CdI2-type CoI2: calculated and measured properties

Density
- calculated, r2SCAN+U+rVV10: 5.53 g/cm³
- calculated, r2SCAN+rVV10: 5.66 g/cm³
- calculated, r2SCAN+U: 5.19 g/cm³
- lab: 5.68 g/cm³ (α)
- lab: 5.6 g/cm³ (hexagonal, 298 K)

Lattice constant a
- calculated, BEEF-vdW: 4.096 Å
- calculated, PBE0: 4.061 Å
- calculated, optB88-vdW: 3.912 Å
- calculated, DFT-HSE06: 4.063 Å
- calculated, DFT-PBE: 3.889 Å
- calculated, r2SCANh: 4.06 Å
- calculated, r2SCAN0: 4.073 Å
- calculated, HSEsol: 4.005 Å
- calculated, DFT (LDA): 3.762 Å
- calculated, DFT-PBEsol: 3.797 Å
- calculated, MS2: 4.027 Å
- calculated, LAK: 4.133 Å
- calculated, r2SCAN+U+rVV10: 4.039 Å
- calculated, DFT-r2SCAN: 4.044 Å
- lab: 3.96 Å (CdI2 type)
- lab: 3.97 Å (CdI2 type (C6))

Lattice constant c
- calculated, PBE0: 7.424 Å
- calculated, DFT-PBEsol: 6.285 Å
- calculated, r2SCAN+U+rVV10: 6.642 Å
- calculated, BEEF-vdW: 7.008 Å
- calculated, r2SCANh: 6.936 Å
- calculated, optB88-vdW: 6.363 Å
- calculated, r2SCAN0: 6.969 Å
- calculated, DFT-HSE06: 7.411 Å
- calculated, DFT (LDA): 6.039 Å
- calculated, vdW-DF2: 6.765 Å
- calculated, optB86b-vdW: 6.272 Å
- calculated, DFT-r2SCAN: 6.888 Å
- calculated, DFT-PBE: 7.301 Å
- calculated, r2SCAN+D4: 6.667 Å
- lab: 6.65 Å
- lab: 6.66 Å (CdI2 type (C6))